First-principles data

CdFeSn (P4/nmm) by rVV10 => mean density of states in a window of roughly ±0.4 eV centred on EF 0.920 states/eV per atom, arithmetic mean of the Voigt and Reuss shear moduli 22.36 GPa, Hill Young's modulus EH 59.72 GPa, highest Gamma-point phonon wavenumber of the calculated cell 202.6 cm-1, maximum spin magnetic moment on a single atom 2.199 Bohr magnetons, isotropic Poisson ratio (VRH) 0.335
Y₂ScRh₃Ni₃In₃ (Imm2, orthorhombic), under biaxial strain of -0.5% in the (010) plane by HSE12s => mean density of states in a window of roughly ±0.4 eV centred on EF 0.426 states/eV per atom, energy difference ΔE with respect to the unstrained lattice 0.639 meV per atom, average in-plane normal stress (+ tensile, − compressive) -1.260 GPa
TaIn₂ (P4/mmm, tetragonal) by HSE06 => mean density of states in a window of roughly ±0.4 eV centred on EF 0.335 states/eV per atom, highest Gamma-point phonon wavenumber of the calculated cell 182.7 cm-1
Pt₂CuAg₅ (I4/mmm, tetragonal) by LDA => mean density of states in a window of roughly ±0.4 eV centred on EF 0.360 states/eV per atom
Cu₂VS₄ (P4̄2m, tetragonal) by r²SCAN+D3(BJ) => mean density of states in a window of roughly ±0.4 eV centred on EF 0.623 states/eV per atom
Y2GeS (R-3m) by SOGGA => mean density of states in a window of roughly ±0.4 eV centred on EF 0.325 states/eV per atom
ZrCu₂Si₂ (Fmmm, orthorhombic) by LDA => mean density of states in a window of roughly ±0.4 eV centred on EF 0.242 states/eV per atom
Zr3PdPt2Zn3In3 (Imm2) by PBEsol => mean density of states in a window of roughly ±0.4 eV centred on EF 0.369 states/eV per atom, highest Gamma-point phonon wavenumber of the calculated cell 205.8 cm-1, E_mix (ref. ZrPtZnIn and ZrPdZnIn, both F4̄3m) -1.208 meV per atom
SrPtSn3 (Fmm2) by LAK => mean density of states in a window of roughly ±0.4 eV centred on EF 0.306 states/eV per atom
Mg₂LaYNi₄Ga₄ (C2/m, monoclinic) by r²SCAN+rVV10 => mean density of states in a window of roughly ±0.4 eV centred on EF 0.557 states/eV per atom, E_mix (ref. MgLaNi₂Ga₂ and MgYNi₂Ga₂, both P3̄m1) 5.701 meV per atom
CuGeAs₂ (I4̄2d, tetragonal) by HSE06 => mean density of states in a window of roughly ±0.4 eV centred on EF 0.382 states/eV per atom
Ba₂CuPdSn₆ (Amm2, orthorhombic) by rev-vdW-DF2 => mean density of states in a window of roughly ±0.4 eV centred on EF 0.362 states/eV per atom, E_mix (ref. BaPdSn₃ and BaCuSn₃, both I4mm) -2.127 meV per atom
B4Al3NP6 (R3m) by PBEsol => mean density of states in a window of roughly ±0.4 eV centred on EF 0.114 states/eV per atom
Ti₄Bi₂Sb₅As (Amm2, orthorhombic), under biaxial strain of +1.2% in the (010) plane by HSE06 => mean density of states in a window of roughly ±0.4 eV centred on EF 0.277 states/eV per atom, energy difference ΔE with respect to the unstrained lattice 3.644 meV per atom, average in-plane normal stress (+ tensile, − compressive) 2.275 GPa
Ta₂WMoSe₈ (P3m1, trigonal) by LDA => mean density of states in a window of roughly ±0.4 eV centred on EF 0.361 states/eV per atom
Cu₂Ge₄SbAs₅ (Cm, monoclinic) by r2SCAN => mean density of states in a window of roughly ±0.4 eV centred on EF 0.156 states/eV per atom, highest Gamma-point phonon wavenumber of the calculated cell 266.4 cm-1, E_mix (ref. CuGe₂As₃ and CuGe₂Sb₃, both Imm2) 20.46 meV per atom
La₃ZnN (P4/mmm, tetragonal) by HSE06 => mean density of states in a window of roughly ±0.4 eV centred on EF 0.714 states/eV per atom
CoPt (Pmma) by AM05+SOC (remark: not the ground state) => mean density of states in a window of roughly ±0.4 eV centred on EF 1.510 states/eV per atom, maximum spin magnetic moment on a single atom 1.868 Bohr magnetons, maximum absolute local orbital moment 0.060 Bohr magnetons; vs experimental value: CoPt (P4/mmm): ordered moment 1.7 μB (for Co, on a powder)
ZrTi₅C₆ (P3̄m1, trigonal) by PBEsol => mean density of states in a window of roughly ±0.4 eV centred on EF 0.164 states/eV per atom
La6Al3GaGe2 (C2) by PBEsol => mean density of states in a window of roughly ±0.4 eV centred on EF 0.951 states/eV per atom, highest Gamma-point phonon wavenumber of the calculated cell 284.4 cm-1, E_mix (ref. La₂AlGa and La₂AlGe, both Amm2) -1.932 meV per atom
HfZrSi (Ima2, orthorhombic) by r2SCAN => mean density of states in a window of roughly ±0.4 eV centred on EF 0.429 states/eV per atom, highest Gamma-point phonon wavenumber of the calculated cell 342.3 cm-1, E_mix (ref. Hf₂Si and Zr₂Si, both I4/mcm) 4.215 meV per atom
Ta3Ir6Cu2Au (Immm) by PBEsol => mean density of states in a window of roughly ±0.4 eV centred on EF 0.594 states/eV per atom, arithmetic mean of the Voigt and Reuss shear moduli 125.7 GPa, Hill Young's modulus EH 329.9 GPa, highest Gamma-point phonon wavenumber of the calculated cell 201.1 cm-1, E_mix (ref. TaIr₂Cu and TaIr₂Au, both I4/mmm) 2.139 meV per atom, isotropic Poisson ratio (VRH) 0.313
SnGe₅ (P4̄m2, tetragonal) by r2SCAN => mean density of states in a window of roughly ±0.4 eV centred on EF 0.043 states/eV per atom
ReO₃ (P6₃22, hexagonal) by PBEsol => mean density of states in a window of roughly ±0.4 eV centred on EF 0.265 states/eV per atom, total energy with respect to the Pm3̄m structure 86.81 meV per atom
TaVIr2O8 (Immm), -0.5% biaxial strain in the (001) plane by AM05 => mean density of states in a window of roughly ±0.4 eV centred on EF 0.411 states/eV per atom, spin polarisation in the vicinity of the Fermi level 29.22 %, maximum spin magnetic moment on a single atom 1.010 Bohr magnetons
ScHfTi₄ (P6̄, hexagonal) by HSE06 => mean density of states in a window of roughly ±0.4 eV centred on EF 0.619 states/eV per atom, arithmetic mean of the Voigt and Reuss shear moduli 61.58 GPa, Hill Young's modulus EH 154.8 GPa, highest Gamma-point phonon wavenumber of the calculated cell 275.0 cm-1, isotropic Poisson ratio (VRH) 0.256, longitudinal acoustic velocity (polycrystalline average) 5.606 km/s
ordered Sr₀.₅Ca₁.₅P (R3̄m, rhombohedral) by rev-vdW-DF2 => mean density of states in a window of roughly ±0.4 eV centred on EF 0.526 states/eV per atom, highest Gamma-point phonon wavenumber of the calculated cell 280.8 cm-1, E_mix (ref. Sr₂P and Ca₂P, both R3̄m) 1.949 meV per atom
Sc₄Co (P1̄, triclinic) by r2SCAN => mean density of states in a window of roughly ±0.4 eV centred on EF 1.093 states/eV per atom
V2Al2Zn (P-1) by r2SCAN => mean density of states in a window of roughly ±0.4 eV centred on EF 0.633 states/eV per atom, highest Gamma-point phonon wavenumber of the calculated cell 353.0 cm-1
ZrPtZnIn (Imm2, orthorhombic) by PBEsol => mean density of states in a window of roughly ±0.4 eV centred on EF 0.366 states/eV per atom
Sr2Zn3NiSi4N2 (C222) by HSE06 => mean density of states in a window of roughly ±0.4 eV centred on EF 0.181 states/eV per atom, highest Gamma-point phonon wavenumber of the calculated cell 994.1 cm-1, E_mix (ref. SrNi₂Si₂N and SrZn₂Si₂N, both I4/mmm) -12.03 meV per atom
Co₂ZnGe (Cmmm, orthorhombic) by LDA => mean density of states in a window of roughly ±0.4 eV centred on EF 0.589 states/eV per atom